Sr2VO4 (Pna21) / r2SCAN+U / pressure coefficient of the band gap dE_g/dP: 0.9 meV/GPa / calculated derivative of the band gap with respect to ln V: -0.06 eV / calculated dE_g^dir/d ln V: -0.10 eV / d ln M/d ln V: 0.04 / incompressibility K: 75.0 GPa; vs experiment: Sr2VO4 (I4/mmm): bulk modulus 135 GPa (powder, Vinet fit)
orthorhombic sodium hydroxide / r2SCAN+rVV10 / pressure coefficient of the band gap dE_g/dP: 145 meV/GPa / calculated derivative of the band gap with respect to ln V: -4.26 eV / calculated dE_g^dir/d ln V: -4.26 eV / incompressibility K: 29.3 GPa
HfZrRh2Bi2 (Pm) / r²SCAN / pressure coefficient of the band gap dE_g/dP: 53.4 meV/GPa / calculated derivative of the band gap with respect to ln V: -7.29 eV / calculated dE_g^dir/d ln V: -7.29 eV / incompressibility K: 136 GPa
CsScS2 (R-3m) / r2SCAN+rVV10 / pressure coefficient of the band gap dE_g/dP: -36.9 meV/GPa / calculated derivative of the band gap with respect to ln V: 1.96 eV / calculated dE_g^dir/d ln V: -0.16 eV / incompressibility K: 52.9 GPa